{"compound": "monoclinic HfSnSi₂O₈", "space_group": "#6", "system": "+3% biaxial strain parallel to (001), zero out-of-plane strain", "method": "r2SCAN", "average electron effective mass [mₑ]": 0.39}
{"compound": "cubic PtInSn", "space_group": "#216", "system": "+3.6% [001] uniaxial strain", "method": "revPBE", "D(E) averaged from about 0.2 eV below to about 0.2 eV above E_F [states/eV per atom]": 0.317, "average Fermi velocity [10⁵ m/s]": 10.26}
{"compound": "PbH2", "space_group": "Pnma", "method": "PW91", "formation enthalpy [eV/atom]": 0.33}
{"compound": "InCu3O2", "space_group": "Pmma", "system": "at 8 GPa", "method": "r2SCAN", "longest In bond length in the first coordination shell [Å]": 2.288, "change in cell volume [%]": -15.93}
{"compound": "cubic ScNiBi", "space_group": "#216", "system": "in the ScNiSb lattice", "method": "PBE", "net magnetic moment μ [Bohr magnetons per atom]": 0.00}
{"compound": "Li4Nb3Mn3Te2O16", "space_group": "Cm", "method": "PET-OMat-S (machine-learned potential)", "remark": "not the ground state", "V/N [Å³ per atom]": 12.8}
{"compound": "elemental bismuth", "system": "atomically thin sheet", "method": "LDA", "average in-plane Young's modulus of the sheet [N/m]": 29.14}
{"compound": "tetragonal RbZn₄As₃", "space_group": "#123", "system": "+1.6% [110] uniaxial strain", "method": "TPSS", "strain energy per atom [meV per atom]": -0.254, "uniaxial stress (tension positive) [GPa]": 0.682}
{"compound": "trigonal In₂YAlN₄", "space_group": "#156", "method": "LDA", "direction-averaged hole mass m_h (harmonic mean) [mₑ]": 0.689}
{"compound": "rhombohedral CaB₂PtO₆", "space_group": "#148", "system": "+1.5% biaxial strain parallel to (101̄0), zero out-of-plane strain", "method": "PBE", "strain energy per atom [meV per atom]": 3.610, "mean in-plane stress (negative in compression) [GPa]": 3.886}
{"compound": "monoclinic SnC₂O₆", "space_group": "#5", "method": "MACE-MPA-0 (machine-learned potential)", "lowest ω_opt(Γ) (< 0 if imaginary) [1/cm]": 108.7}
{"compound": "titanium(IV) oxide(B)", "space_group": "#12", "method": "PBE", "theoretical smallest valence-to-conduction band gap at the same k-point [eV]": 3.038, "measured": "TiO2 (anatase, I41/amd): smallest direct gap 3.98 eV (experiment quoted from earlier work)"}
{"compound": "Pd5CuSn2", "space_group": "Pmm2", "method": "PBE", "V/N [Å³ per atom]": 16.1}
{"compound": "rhombohedral PbHgSeTe", "space_group": "#160", "method": "PBEsol", "bulk elastic modulus [GPa]": 49}
{"compound": "rhombohedral Ti₈C₅", "space_group": "#166", "system": "+1.5% biaxial strain parallel to (0001), zero out-of-plane strain", "method": "PET-OMAD-S (machine-learned potential)", "strain energy per atom [meV per atom]": 6.503, "mean in-plane stress (negative in compression) [GPa]": 5.580}
{"compound": "ScSi2TaO8", "space_group": "I-4m2", "system": "-2% uniaxial strain along [001]", "method": "PBE", "average electron effective mass [mₑ]": 1.94}
{"compound": "WMo2N3", "space_group": "P-3m1", "method": "PBE", "V/N [Å³ per atom]": 10.1}
{"compound": "fluorite-type PtSn₂", "system": "-2.4% (001) biaxial strain", "method": "LDA", "remark": "without LO-TO splitting", "maximum zone-center phonon frequency (no LO-TO splitting) [1/cm]": 159}
{"compound": "orthorhombic GeSi₂O₆", "space_group": "#21", "system": "at a pressure of 9 GPa", "method": "PBEsol", "remark": "doubtful", "c lattice constant [Å]": 5.690}
{"compound": "tetragonal scandium orthotantalate", "space_group": "#115", "system": "at a pressure of 10 GPa", "method": "PBEsol", "V/N [Å³ per atom]": 10.0}
{"compound": "trigonal InGaAs₂", "space_group": "#156", "method": "PBE", "formation enthalpy [eV/atom]": -0.26}
{"compound": "Li3N", "space_group": "P6/mmm", "method": "PBEsol", "remark": "without LO-TO splitting", "maximum zone-center phonon frequency (no LO-TO splitting) [1/cm]": 682}
{"compound": "MgZnO2", "space_group": "R3m", "method": "PET-MAD-S 1.6 (machine-learned potential)", "V/N [Å³ per atom]": 11.8}
{"compound": "monoclinic Ta₃VO₈", "space_group": "#10", "system": "+1% (001) biaxial strain", "method": "r2SCAN", "remark": "doubtful", "strain energy per atom [meV per atom]": 1.460, "mean in-plane stress (negative in compression) [GPa]": 2.153}
{"compound": "trigonal SnZrNb₂S₈", "space_group": "#156", "method": "GFN1-xTB (tight binding)", "remark": "doubtful: it relaxed to a cell whose proportions differ from the given one's by over 8%; without LO-TO splitting", "maximum zone-center phonon frequency (no LO-TO splitting) [1/cm]": 364}
{"compound": "orthorhombic barium metagermanate", "space_group": "#38", "method": "PBEsol", "remark": "doubtful", "c lattice constant [Å]": 6.461}
{"compound": "trigonal Sn₅S₃Se₇", "space_group": "#156", "system": "-1.5% (0001) biaxial strain", "method": "rev-vdW-DF2", "strain energy per atom [meV per atom]": 4.410, "mean in-plane stress (negative in compression) [GPa]": -1.879}
{"compound": "elpasolite Rb₂KInF₆", "method": "PBE+D3(BJ)", "remark": "doubtful: it includes the strain energy of another functional's geometry", "formation enthalpy [eV/atom]": -2.78}
{"compound": "MnFeF₄", "system": "atomically thin sheet", "method": "PBEsol", "net magnetic moment μ [Bohr magnetons per atom]": 1.50}
{"compound": "Sr2FePtO6", "space_group": "P4/mmm", "method": "PBE", "V/N [Å³ per atom]": 12.4}
{"compound": "trigonal InAlCO", "space_group": "#156", "system": "+2.4% biaxial strain parallel to (0001), zero out-of-plane strain", "method": "LAK", "remark": "doubtful: the average over energy may be far from the value at the Fermi level itself, and can even change the other way", "D(E) averaged from about 0.2 eV below to about 0.2 eV above E_F [states/eV per atom]": 0.086}
{"compound": "trigonal ZrSnTe₄", "space_group": "#156", "system": "+0.8% (0001) biaxial strain", "method": "PBE+D3(BJ)", "a-axis length [Å]": 4.035, "c lattice constant [Å]": 13.01, "mass density [g cm⁻³]": 6.522, "average distance from each atom to its closest neighbor [Å]": 2.927, "smallest first-neighbour distance of tellurium [Å]": 2.912, "longest Te bond length in the first coordination shell [Å]": 2.949}